PET-OMat-S (machine-learned potential) gives monoclinic Al2 N4 Sn1 Zn1 (Pm) a Hill shear modulus of 88.23 GPa, a Young's modulus E in the Hill approximation of 222.7 GPa, a Poisson's ratio (Hill) of 0.262, a longitudinal sound speed in the polycrystalline material of 7.407 km s⁻¹, an isotropic aggregate VS of 4.205 km s⁻¹ and a Debye temperature from elastic constants of 604.0 K.

DFT (PBEsol) predicts that trigonal C1 N2 Nb1 Ti2 (P-3m1) has an E_form of -1.40 eV atom⁻¹.

EAM (force field) predicts that Fe4Co3Pt (P4/mmm) has a mean atomic volume of 11.4 Å³ per atom.

HSE03 predicts that tetragonal S4 Sn1 Ti1 (I-4) has a calculated electronic band gap of 1.64 eV.

LAK predicts that cubic In3 Pd1 (Pm-3m) has an E_form of -0.11 eV atom⁻¹.

SevenNet-0+D3(BJ) (machine-learned potential) predicts that rhombohedral Al2 Ga1 In4 P7 (R3m) has a bulk modulus B of 72 GPa.

DFT (PBE) predicts that MnZn3 (R-3m) (remark: not the ground state) has an E_form of 0.09 eV atom⁻¹.

DFT-LDA gives a sheet of GeSSe (remark: doubtful) a work function φ of 5.62 eV.

DFT (PBEsol) predicts that an isolated sheet of Sb2 Sn1 Te4 has an IP of 5.06 eV.

WC predicts that phosgenite-type Pb2CO3Br2 (2.5 GPa) has a hole effective mass mh* harmonically averaged over directions of 0.787 m₀.

DFT (PBEsol) gives rhombohedral Li2 Nb1 O6 Os1 (R3) (biaxial ε∥ = +2.4%, (0001) plane) an average DOS within approximately ±0.2 eV of the Fermi level of 0.551 states/eV per atom.

vdW-DF-cx gives Ba2ZrHfO6 (P4/mmm) (started as Pmmm) a calculated electronic band gap of 3.14 eV.

HSE03 gives MnSe (I-4m2) a magnetic moment of 0.00 μB/atom.

PBE+D3(BJ) predicts that trigonal S6 Ta1 Te2 W3 (P3m1) has an E_form of -0.73 eV atom⁻¹.

PBE+U gives cubic Fe1 O3 Y1 (Pm-3m) an average DOS within approximately ±0.2 eV of the Fermi level of 0.155 states/eV per atom, a spin polarization P close to the Fermi level of -6.70 % and a highest spin magnetic moment among all atomic sites of 3.882 μ_B.

DFT (PBE) predicts that K2Ca2AsBi (P4mm) has a mean atomic volume of 37.8 Å³ per atom.

rev-vdW-DF2 gives orthorhombic Mo3 S8 Sn1 (Pmm2) a mean atomic volume of 19.1 Å³ per atom.

optB86b-vdW gives zinc-blende InSb (F-43m) a Hill shear modulus of 18.73 GPa, a Young's modulus E in the Hill approximation of 48.55 GPa, an elastic modulus C11 of 56.12 GPa, an elastic modulus C12 of 31.46 GPa, an elastic modulus C44 of 24.79 GPa and a Poisson's ratio (Hill) of 0.296. Measurements on InSb (F-43m) find a shear modulus of 23 GPa (isotropic average), a Young's modulus of 61.9 GPa (zincblende, isotropic polycrystal average), a C11 of 67.2 GPa (zincblende, 298 K), a C12 of 36.7 GPa (zincblende, 298 K), a C44 of 30.2 GPa (single crystal, 300 K) and a Poisson's ratio of 0.298 (isotropic average of measured elastic constants).

HSE06@PBE gives rhombohedral Br1 Cl2 I1 Sr2 (R3m) a calculated smallest direct gap of 5.189 eV.

DFT (PBE) gives tetragonal Lu1 Nb1 O8 Si2 (I-4m2) (remark: doubtful) a CBM effective mass of 2.16 m₀.

PET-OMat-S (machine-learned potential) gives rhombohedral Ga2 S1 Te1 (R-3m) a min. optical phonon freq. at Γ (imag. as negative) of 41.53 cm-1.

r2SCAN meta-GGA gives cubic Al3 Te4 (Fd-3m) (with the lattice vectors of Ga3Te4) an average DOS within approximately ±0.4 eV of the Fermi level of 0.270 states/eV per atom.

DFT (PBE) predicts that InGaN2 (R3m) has a min. optical phonon freq. at Γ (imag. as negative) of 96.05 cm-1.

DFT (PBEsol) gives Re2N3F3 (C2) (-0.75% uniaxial strain along [001]) (remark: doubtful) an average DOS within approximately ±0.2 eV of the Fermi level of 0.123 states/eV per atom.

rSCAN gives HfNbCr2Al2C2 (P3m1) (on the lattice of NbMoCr2Al2C2) an average DOS within approximately ±0.2 eV of the Fermi level of 0.445 states/eV per atom.

rev-vdW-DF2 gives HBr phase III (Cmc21) (remark: doubtful) an a-axis lattice constant of 6.336 angstrom. As measured, it has a = 6.12, b = 5.44, c = 5.614 Å (diffraction, on the paper's own axes).

r2SCAN meta-GGA gives orthorhombic Ca2 O4 Ru1 (Cmce) (biaxial ε∥ = +2%, (001) plane) an a-axis lattice constant of 12.77 angstrom, a b of 5.393 angstrom, a cell parameter along the c axis of 5.173 angstrom, a mass per unit volume of 4.573 g/cm3, an average distance from each atom to its closest neighbor of 2.095 angstrom and a shortest O–X distance (X in the first shell) of 1.937 angstrom.

RPBE predicts that YRu3SnSi (P-6m2) (+2.4% biaxial strain in the (0001) plane) has an average DOS within approximately ±0.2 eV of the Fermi level of 1.000 states/eV per atom, a spin polarization P close to the Fermi level of -21.19 % and a highest spin magnetic moment among all atomic sites of 0.231 μ_B.

SevenNet-l3i5 (machine-learned potential) gives tetragonal As2 Cd1 Sn1 (P-4m2) a mean atomic volume of 29.6 Å³ per atom.

r2SCAN meta-GGA gives monoclinic Al2 As5 Ga2 In1 (Cm) (biaxial ε∥ = -2%, (001) plane) an a-axis lattice constant of 13.21 angstrom, a b of 3.987 angstrom, a cell parameter along the c axis of 9.999 angstrom, a mass per unit volume of 4.879 g/cm3, an average distance from each atom to its closest neighbor of 2.446 angstrom and a shortest Ga–X distance (X in the first shell) of 2.436 angstrom.

r2SCAN meta-GGA predicts that tetragonal Cd2 Se1 Te1 (P4/mmm) has a mean atomic volume of 25.7 Å³ per atom.

RPBE predicts that rock-salt CdSe has a mean atomic volume of 24.7 Å³ per atom. When CdSe (P63mc) is measured, the volume is 28.05 Å³/atom (diffraction).